{"compound": "Ti2ReCoNiGa", "space_group": "P3m1", "method": "r²SCAN", "net magnetic moment [μB/atom]": 0.19}
{"compound": "Tl2Nb4O11", "space_group": "C2/m", "method": "r2SCAN+rVV10", "formation energy [eV/atom]": -2.57}
{"compound": "orthorhombic Li5InTe3", "space_group": "Pnma, No. 62", "system": "missing Te atom (VTe)", "method": "the study of a defect (r2SCAN+rVV10, against HSE06's band edges)", "defect's formation energy in mid-gap, under the growth that favours it [eV]": 2.48}
{"compound": "hexagonal Na8SiO6", "space_group": "P63cm, No. 185", "method": "r²SCAN", "net magnetic moment [μB/atom]": 0.00}
{"compound": "orthorhombic Cu3SbS4", "space_group": "Pmn21, No. 31", "observed": "Cu3SbS4 (I-42m): volume 19.55 Å³/atom (diffraction)", "method": "r²SCAN", "volume [Å³/atom]": 19.4}
{"compound": "rhombohedral ScTaC2", "space_group": "R-3m, No. 166", "method": "r²SCAN", "density [g/cm³]": 8.87, "energy above competing phases [meV/atom]": -37, "cohesive energy [eV/atom]": 7.61, "states at Fermi level [per eV per atom]": 0.12}
{"compound": "orthorhombic Ti6CCl14", "space_group": "Cmce, No. 64", "method": "r2SCAN+U", "density [g/cm³]": 2.78, "energy above competing phases [meV/atom]": 69}
{"compound": "orthorhombic InWO4", "space_group": "Cmmm, No. 65", "method": "r2SCAN+U", "shear modulus [GPa]": 92, "Young's modulus [GPa]": 241}
{"compound": "BaRuO3", "space_group": "P3", "method": "r²SCAN", "mean surface energy of the equilibrium shape [J/m²]": 0.75, "flatness of the equilibrium shape": 1}
{"compound": "trigonal Ba2Sr6YbS9", "space_group": "P-31m, No. 162", "method": "r2SCAN+rVV10", "net magnetic moment [μB/atom]": 0.00}
{"compound": "cubic NiSiTe", "space_group": "P213, No. 198", "method": "r2SCAN+rVV10", "shear modulus [GPa]": 63, "Young's modulus [GPa]": 160}
{"compound": "tetragonal CsCu5AuP2", "space_group": "P4/mmm, No. 123", "method": "r²SCAN", "density [g/cm³]": 6.94, "cohesive energy [eV/atom]": 3.60, "states at Fermi level [per eV per atom]": 0.326}
{"compound": "monoclinic MgCo4ZnB4", "space_group": "P2/c, No. 13", "method": "r²SCAN", "density [g/cm³]": 6.41, "energy above competing phases [meV/atom]": 81, "cohesive energy [eV/atom]": 4.86, "states at Fermi level [per eV per atom]": 0.31}
{"compound": "monoclinic ZnInGeAs3", "space_group": "Cm, No. 8", "method": "r2SCAN+rVV10", "density [g/cm³]": 5.47, "energy above competing phases [meV/atom]": 26, "cohesive energy [eV/atom]": 3.17, "states at Fermi level [per eV per atom]": 0.00}
{"compound": "monoclinic Y27Ge53", "space_group": "C2, No. 5", "method": "r²SCAN", "net magnetic moment [μB/atom]": 0.00}
{"compound": "orthorhombic RbBaPtAu2", "space_group": "Cmcm, No. 63", "method": "r²SCAN", "net magnetic moment [μB/atom]": 0.00}